compound & symmetry & system & theory & c-axis lattice thermal conductivity at 300 K (BTE, PBEsol) [W/m-K] & measured \\
\hline
cubic Ba4Zn4Sn19 & I-43m, cubic & temperature: 300 & PBEsol & 0.44 & - \\
wurtzite ZnS & - & temperature: 300 & PBEsol & 41.29 & ZnS (cubic, F-43m): thermal conductivity 0.27 W/(cm K), or 27 W/(m K) (300 K) \\
Ta7O16(BO3) & Pm & temperature: 300 & PBEsol & 1.35 & - \\
Ca7Pb6La2Ge6Si3O34 & P-6 & temperature: 300 & PBEsol & 1.05 & - \\
tetragonal MgZnO2 & P-4m2, tetragonal & temperature: 300 & PBEsol & 30.68 & - \\
Ag2BeSiTe4 & I-4 & temperature: 300 & PBEsol & 1.91 & - \\
cubic ReTeS & F-43m, cubic & temperature: 300 & PBEsol & 11.36 & - \\
tetragonal TlInTe2 & - & temperature: 300 & PBEsol & 0.83 & thermal conductivity 0.5 W/(m K) (295 K) \\
phenakite (Be2SiO4) & - & temperature: 300 & PBEsol & 75.83 & - \\
rhombohedral MgRh2TiO6 & R3, rhombohedral & temperature: 300 & PBEsol & 17.80 & - \\
trigonal MgZn2As2 & P-3m1, trigonal & temperature: 300 & PBEsol & 2.02 & - \\
triclinic NaAlSn5 & P1, triclinic & temperature: 300 & PBEsol & 0.90 & - \\
orthorhombic Zn2Pt2SnO8 & Pnnm, orthorhombic & temperature: 300 & PBEsol & 26.29 & - \\
tetragonal Cs2PbGe & I-42d, tetragonal & temperature: 300 & PBEsol & 0.19 & - \\
pirquitasite (Ag2ZnSnS4) & I-4, tetragonal & temperature: 300 & PBEsol & 1.15 & - \\
tetragonal SrPb4Se5 & I4/m, tetragonal & temperature: 300 & PBEsol & 1.76 & - \\
monoclinic SrWO4 & P2_1/c, monoclinic & temperature: 300 & PBEsol & 1.18 & SrWO4 (scheelite, I41/a): thermal conductivity 2.948 W/(m K) (along c) \\
CdZnSb2 & P21/c & temperature: 300 & PBEsol & 0.93 & - \\
β-Si3N4 & - & temperature: 300, grain: 20 & PBEsol & 253.24 & thermal conductivity 180 W/(m K) (along c, 300 K) \\
behierite (TaBO4) & - & temperature: 300, grain: 1000 & PBEsol & 52.25 & - \\
trigonal ScAlTeO6 & P312, trigonal & temperature: 300 & PBEsol & 9.96 & - \\
cubic Ba4Al6O13 & I-43m, cubic & temperature: 300 & PBEsol & 1.32 & - \\
tetragonal CuBeAuSiTe4 & I-4, tetragonal & temperature: 300 & PBEsol & 1.94 & - \\
CaPbSnTe3 & Imm2 & temperature: 300 & PBEsol & 1.20 & - \\
zinc-blende GaN & F-43m & temperature: 300 & PBEsol & 215.61 & GaN (P63mc): thermal conductivity 200 W/(m K) (along c) \\